DFT results

Formula	Space group	System	Functional	Remark	Result	measured
Hf₄BN	#65	-	SevenNet-0 (machine-learned potential)	-	cell volume per atom 16.9 Å^3/atom	-
Sr3Sc2O5Te	P4/mmm	-	DFT (r2SCAN)	doubtful: two programs disagree under PBEsol	refractive index difference ne − no -0.014	-
IrRhZnAl	#216	-	LDA (VWN)	-	density of states within about 0.2 eV of the Fermi energy 0.255 states/eV per atom; ⟨vF⟩ 8.987 10⁵ m/s	-
BeCd4SeTe4	R3m	-	r2SCAN50	-	cell volume per atom 30.7 Å^3/atom	-
SrSF₆	#12	-	hybrid DFT (HSE06)	-	softest optical mode frequency at q = 0 (negative if unstable) -245.7 cm^-1	-
B₂Ga₄As₃Sb₃	#156	-	PET-OMat-S+D3(BJ) (machine-learned potential)	without LO-TO splitting	maximum zone-center phonon frequency (no LO-TO splitting) 551 cm^-1	-
CaF2-type NiSi₂	-	-	DFT (LDA)	-	cell volume per atom 12.7 Å^3/atom	volume = 13.17 Å³/atom (diffraction)
PdIrGe₂	#26	-	DFT (r2SCAN)	-	electron-phonon mass enhancement parameter λ 0.253; electronic MFP λe (T = 300 K) 11.34 nm	-
SrPdAg₄	#187	(101̄0) in-plane biaxial strain of -2%	PET-OMAD-S (machine-learned potential)	-	softest optical mode frequency at q = 0 (negative if unstable) 51.97 cm^-1	-
Zn3In3As2PTe3	Cm	-	WC	doubtful: it includes the strain energy of another functional's geometry	formation energy per atom -0.28 eV/atom	-
Ta₃VPd₄	#107	-	PET-OMat-S (machine-learned potential)	-	Hill shear modulus 48.38 GPa; isotropic Young's modulus in the Voigt–Reuss–Hill (VRH) scheme 133.7 GPa; highest Gamma-point phonon wavenumber of the calculated cell 215.3 cm^-1; mixing energy relative to TaPd and VPd in the P4/nmm structure 12.36 meV atom⁻¹; Poisson's ratio from the Hill-averaged bulk and shear moduli 0.382; longitudinal sound velocity vl (polycrystalline) 4.399 km s⁻¹	-
AgZnVO₄	#82	-	HISS	-	theoretical minimum vertical band gap 4.885 eV; Hill shear modulus 18.33 GPa; isotropic Young's modulus in the Voigt–Reuss–Hill (VRH) scheme 50.07 GPa; elastic stiffness constant C11 82.52 GPa; elastic stiffness constant C12 44.42 GPa; elastic stiffness constant C13 55.85 GPa	-
TaVC₂	#59	-	DFT (r2SCAN)	-	formation energy per atom -0.63 eV/atom	-
PtTe	#166	+1.6% (0001) biaxial strain, out-of-plane dimension fixed	optB88-vdW	without LO-TO splitting	maximum zone-center phonon frequency (no LO-TO splitting) 159 cm^-1	PtTe (R-3m): highest zone-centre phonon = 185.1 cm⁻¹ (film, Raman)
BaSrCaFeO₅	#44	-	OFR2	doubtful: the k-mesh, or the interpolation on it, may be too coarse	largest local magnetic moment (spin contribution) 2.385 μ_B	-
C49 HfGe₂	-	(010) in-plane biaxial strain of -4.5%	hybrid DFT (HSE06)	-	density of states within about 0.2 eV of the Fermi energy 0.256 states/eV per atom; E_strain 67.02 meV atom⁻¹; half-trace of the in-plane stress tensor (compression negative) -14.63 GPa	-
Na₂LaBiSe₄	#10	-	DFT-PBEsol	-	bulk elastic modulus 36 GPa	-
V₄CrMo₃	#69	-	hybrid DFT (HSE06)	-	theoretical band gap Eg 0.00 eV	-
Cu₂ZnHfS₂Te₂	#42	at p = 4 GPa	rev-vdW-DF2	-	cell volume per atom 22.6 Å^3/atom	-
Pt2Pd2Hg	Immm	-	PET-OMat-S (machine-learned potential)	-	softest optical mode frequency at q = 0 (negative if unstable) 56.38 cm^-1	-
CaCu₂SiS₄	#121	+1.6% axial strain along [100] at fixed cross-section	SevenNet-l3i5 (machine-learned potential)	-	E_strain 1.530 meV atom⁻¹; uniaxial stress σ (positive in tension) 1.531 GPa	-
NaSbTi₂O₆	#12	-	DD-PBE0	-	theoretical band gap Eg 3.48 eV	-
Mn₆SSe₂Te₃	#6	-	DFT-PBEsol	not the ground state	net magnetization 2.41 μ_B/atom	-
HfZr₂Au₃Ag₃Zn₃	#44	-	PET-OMat-S (machine-learned potential)	-	S-wave velocity of the polycrystalline material 1.424 km s⁻¹; Debye temperature from elastic constants 183.6 K	-